Simulation summary

| Formula | Space group | System | Functional | Remark | Result | measured |
|---|---|---|---|---|---|---|
| potassium tantalate | Pm-3m, cubic | -1.2% axial strain in the [001] direction | PBEsol0 | - | calculated Eg 4.22 eV | KTaO3 (Pm-3m): band gap 3.5 eV (n-type) |
| Ag4Zn2InGa | Cmmm | - | r²SCAN | without LO-TO splitting | top zone-centre optical mode 171 cm^-1 | - |
| AuBO2 | Fmmm, orthorhombic | - | HSE12s | - | CBM effective mass 0.90 mₑ | - |
| TiPtSi | P-62m, hexagonal | - | LDA | - | bulk modulus B 215 GPa | - |
| AgTlTe | Pnma, orthorhombic | (001) plane strained biaxially by +0.8% | PBE0 | - | calculated smallest valence-to-conduction band gap at the same k-point 1.773 eV | - |
| gallium tantalate | Cmmm, orthorhombic | +3% [100] uniaxial strain, lateral dimensions fixed | DD-r2SCANH | - | calculated smallest valence-to-conduction band gap at the same k-point 3.993 eV | - |
| tetragonal barium peroxide | I4/mmm, tetragonal | -0.75% axial strain in the [001] direction | revPBE0 | - | calculated Eg 4.65 eV | - |
| Hf5In | P4/mmm, tetragonal | with the lattice vectors of Nb5In | rev-vdW-DF2 | - | electronic density of states near the Fermi level (within about 0.2 eV) 1.225 states/eV per atom | - |
| L12 TaCo3 | Pm-3m, cubic | - | HSE06 | - | electronic density of states near the Fermi level (within about 0.2 eV) 0.340 states/eV per atom; mean magnitude of the group velocity on the Fermi surface 4.508 10⁵ m/s | - |
| 3R-tungsten disulfide | R3m, rhombohedral | -1.2% axial strain in the [1-100] direction | rev-vdW-DF2 | doubtful: the differences between the cells may be largely numerical noise or rounding | c-axis component of the lattice thermal conductivity tensor at room temperature 2.825 W/mK | unstrained WS2 (P63/mmc): thermal conductivity 2.9 W/(m K) (along c, 295 K, frequency-domain thermoreflectance) |
| CdGeTeO6 | P312 | - | PBEsol | - | ΔEf -1.35 eV/atom | - |
| RbC | P-62m, hexagonal | with the lattice vectors of CsC | MGGAC | - | calculated smallest valence-to-conduction band gap at the same k-point 4.173 eV | - |
| InGaAlN3 | P3m1, trigonal | -3% biaxial strain parallel to (11-20), zero out-of-plane strain | r²SCAN | - | calculated smallest valence-to-conduction band gap at the same k-point 1.381 eV | - |
| lithium nitride | Pm-3m, cubic | - | HSE06 | - | calculated smallest valence-to-conduction band gap at the same k-point 2.549 eV | - |
| Ag8SF6 | R-3, rhombohedral | +1.5% biaxial strain parallel to (10-10), zero out-of-plane strain | HSE06 | - | calculated smallest valence-to-conduction band gap at the same k-point 1.313 eV | - |
| Rh3Co2 | I4/mmm | - | PBEsol | - | cell length a 2.625 Å; c lattice constant 17.91 Å; mass per unit volume 11.47 g cm⁻³; average nearest-neighbor distance 2.548 Å; mean bond length at the Rh site for 12-fold coordination 2.607 Å | - |
| Al3P2As | P3m1, trigonal | - | PET-OMAD-S (machine-learned potential) | - | bulk modulus B 78 GPa | - |
| ScAlTa2O8 | Imm2 | - | PET-OMat-S (machine-learned potential) | - | bulk modulus B 201 GPa | - |
| Ca2Rh6GaSnGe2 | P-6m2, hexagonal | - | HSE06 | - | cell volume per atom 17.8 Å³ per atom | - |
| ordered MgTe0.25Se0.75 | P-43m, cubic | - | PBEsol | - | hole effective mass mh* harmonically averaged over directions 0.461 mₑ; Voigt–Reuss–Hill shear modulus 14.18 GPa; E_Hill 38.46 GPa; highest zone-center phonon frequency of the computed cell 312.3 cm^-1; E_mix (ref. MgTe and MgSe, both F-43m) 14.92 meV per atom; VRH Poisson's ratio 0.356 | - |
| zircon-type hafnium silicate | - | - | MACE-MPA-0 (machine-learned potential) | - | cell volume per atom 11.0 Å³ per atom | volume 10.73 Å³/atom (diffraction) |
| ordered PbCdS1.5Se0.5 | R-3m, rhombohedral | +2.4% shear deformation between [1-100] and [0001] | r²SCAN | without LO-TO splitting | top zone-centre optical mode 252 cm^-1 | - |
| Ta3W2Mo | Cmm2, orthorhombic | - | LDA | - | cell volume per atom 16.2 Å³ per atom | - |
| MgGeSe2 | P-3m1, trigonal | - | PET-OMAD-S (machine-learned potential) | - | elastic stiffness c44 39.84 GPa; VRH Poisson's ratio 0.271; vL (polycrystal) 4.521 km/s; transverse wave speed cT in a polycrystalline solid 2.533 km/s; Debye temperature ΘD from the average sound velocity 302.1 K | - |